Within r2SCAN, Zr4Al3 (P6/mmm) is found to have a volume of 19.8 Å³ per atom. Ba2HfZrO6 (Fm-3m) was studied in r2SCAN, where its volume equals 14.7 Å³ per atom. Within r²SCAN+rVV10, KNdTe2 (R-3m) is found to have a volume of 37.0 Å³ per atom. Experimentally, it has a volume of 36.97 Å³/atom (diffraction). matlockite lead fluorochloride was studied in r²SCAN+rVV10, where its volume equals 20.0 Å³ per atom. Experimentally, it has a volume of 20.40 Å³/atom (diffraction). Within r2SCAN, Ta4Nb2Hg2C3 (R-3m) is found to have a volume of 15.2 Å³ per atom. Within PBE, BaAlGe (P-6m2) is found to have a volume of 28.7 Å³ per atom. Within r2SCAN, NdMgNi2 (Pmma) is found to have a volume of 18.7 Å³ per atom. Within r²SCAN+rVV10, KPdGe (C2/m) is found to have a volume of 25.0 Å³ per atom. Within r2SCAN, copper(I) tetrabromoaluminate (CuAlBr4) (P-42c) is found to have a volume of 29.2 Å³ per atom. When it is measured, the volume is 29.04 Å³/atom (293 K, diffraction). Rb2Cd2O3 (C2/m) was studied in r²SCAN+rVV10, where its volume equals 19.6 Å³ per atom. Within r2SCAN, TbNi4In (F-43m) is found to have a volume of 14.2 Å³ per atom. LaNi (Cmcm) was studied in PBE, where its volume equals 23.1 Å³ per atom. Within LDA, RbSrPd4 (F-43m) is found to have a volume of 19.1 Å³ per atom. TaVO5 (C2/c) was studied in r²SCAN+rVV10, where its volume equals 13.7 Å³ per atom. Measurements on TaVO5 (Pnma) find a volume of 16.19 Å³/atom (diffraction). cobalt dioxide (CoO2) (I4/m) (no spin) was studied in PBE, where its volume equals 10.7 Å³ per atom. Experiment gives CoO2 (Cm) a volume of 10.12 Å³/atom (diffraction). potassium fluorohafnate (K2HfF6) (P-3m1) was studied in r2SCAN, where its volume equals 15.6 Å³ per atom. Ca7Ni11In2 (P-3m1) was studied in PBE, where its volume equals 17.7 Å³ per atom. TlIO4 (I41/a) was studied in r²SCAN+rVV10, where its volume equals 17.7 Å³ per atom. Cs4Sb2O5 (Cm) was studied in r2SCAN, where its volume equals 27.4 Å³ per atom. K3InV2O8 (P-3m1) was studied in r2SCAN, where its volume equals 15.5 Å³ per atom. Within r2SCAN, AcIrGaSn2 (P4/nmm) is found to have a volume of 24.2 Å³ per atom. Within rev-vdW-DF2, CsSbO3 (P-31c) is found to have a volume of 19.0 Å³ per atom. Within r²SCAN+rVV10, ThOI2 (Cmcm) is found to have a volume of 33.6 Å³ per atom. Lu2Y2ON3 (P4/mmm) was studied in PBE, where its volume equals 13.9 Å³ per atom. calcium sulphide (CaS) (F-43m) was studied in r2SCAN, where its volume equals 31.0 Å³ per atom. Experimentally, CaS (Fm-3m) has a volume of 23.03 Å³/atom (diffraction). Pt7ThO16 (P-1) was studied in r2SCAN, where its volume equals 11.5 Å³ per atom. Li3AlTe3 (Pm) was studied in r2SCAN, where its volume equals 26.8 Å³ per atom. BaAcAg2 (P21/m) was studied in r2SCAN, where its volume equals 33.6 Å³ per atom. Within r2SCAN, ZrVSi (P4/nmm) is found to have a volume of 16.3 Å³ per atom. In the lab, it shows a volume of 16.41 Å³/atom (diffraction). tripotassium vanadate (K3VO4) (Pnma) was studied in r2SCAN, where its volume equals 16.8 Å³ per atom. In the lab, K3VO4 (I-42m) shows a volume of 17.82 Å³/atom (diffraction). TbTaC2 (R-3m) was studied in r2SCAN, where its volume equals 13.3 Å³ per atom. Within r²SCAN+rVV10, HfSnS3 (Pnma) is found to have a volume of 23.7 Å³ per atom. Experiment gives HfSnS3 (Pnma) a volume of 23.42 Å³/atom (diffraction).